Calculated properties

| crystal | space group | theory | B$_{0}$ [GPa] | experiment |
|---|---|---|---|---|
| Ge$_{2}$Hg$_{3}$Se$_{8}$Tl$_{2}$ | C2 | r²SCAN+rVV10 | 24 | - |
| Cr$_{5}$O$_{9}$Sr$_{4}$ | Cmmm | r²SCAN+rVV10 | 120 | - |
| B$_{2}$Bi$_{2}$O$_{3}$Te$_{3}$ | R32 | r²SCAN+rVV10 | 33 | - |
| ordered Ga$_{0.5}$Al$_{1.5}$O$_{3}$ | R3 | r²SCAN | 251 | - |
| elpasolite Cs$_{2}$F$_{6}$NaY | Fm$\bar{3}$m | r²SCAN | 38 | - |
| HfMnS$_{2}$ | P6$_{3}$/mmc | r²SCAN | 113 | - |
| V3CrAl2C2 | P3m1 | r²SCAN | 170 | - |
| Al$_{2}$KLaSi$_{2}$ | P$\bar{3}$m1 | r²SCAN | 48 | - |
| pyrite-type PdSe$_{2}$ | - | r²SCAN | 91 | - |
| orthorhombic BaBr$_{2}$ | - | r²SCAN | 27 | bulk modulus = 38.6 GPa |
| C$_{2}$InTi$_{3}$ MAX phase | - | r²SCAN | 161 | - |
| AgMoNaO$_{4}$ | Cmcm | r²SCAN | 50 | - |
| Co2 Ge1 Si1 Zn1 | P3m1, No. 156 | r²SCAN | 176 | - |
| CaCrF6 | R-3 | r²SCAN+U | 13 | - |
| cubic perovskite KNbO$_{3}$ | - | r²SCAN | 195 | KNbO3 (Amm2): bulk modulus = 142 GPa (high-pressure X-ray diffraction) |
| In$_{4}$Pd$_{5}$Tb | R$\bar{3}$m | GGA-PBE | 109 | - |